{"compound": "CaCdO2", "space_group": "No. 123", "method": "LDA (VWN)", "computed band-gap energy [eV]": 0.3, "experiment": "Cd0.5Ca0.5O (alloy, Fm-3m): optical gap = 2.83 eV"}
{"compound": "C4Cl6Ge2O4Ru", "space_group": "P21/c", "system": "at 2 GPa", "method": "rVV10", "computed band-gap energy [eV]": 2.8}
{"compound": "Ti5Pt4NiGe5", "space_group": "No. 160", "system": "P = 3 GPa", "method": "SCAN+rVV10", "computed band-gap energy [eV]": 1.0}
{"compound": "CuGaP2Se6", "space_group": "No. 163", "method": "HSE06+D3(BJ)", "computed band-gap energy [eV]": 1.2}
{"compound": "Mg2PtAl", "space_group": "No. 194", "method": "HISS", "computed band-gap energy [eV]": 0.0}
{"compound": "In5GaSb6", "space_group": "No. 21", "method": "HSE06 hybrid DFT", "computed band-gap energy [eV]": 0.3}
{"compound": "Cs2PbTe2", "space_group": "No. 72", "method": "evGW@r2SCAN", "computed band-gap energy [eV]": 2.8}
{"compound": "Ag6AsPS6", "space_group": "R3", "method": "r2SCAN meta-GGA", "computed band-gap energy [eV]": 1.4}
{"compound": "Au2CdSnS4", "space_group": "No. 31", "method": "r2SCAN meta-GGA", "computed band-gap energy [eV]": 1.1}
{"compound": "N", "space_group": "No. 63", "system": "P = 4.5 GPa", "method": "r2SCAN meta-GGA", "computed band-gap energy [eV]": 6.9, "experiment": "N2 (Pa-3): optical gap = 8.5 eV (film, 6 K, VUV absorption)"}
{"compound": "Ba5SnS6", "space_group": "C2/m", "system": "-3% biaxial strain in the (100) plane", "method": "HSE06 hybrid DFT", "computed band-gap energy [eV]": 2.5}
{"compound": "Ti3NbW2Ag2", "space_group": "No. 25", "system": "P = 3 GPa", "method": "HSE06 hybrid DFT", "computed band-gap energy [eV]": 0.0}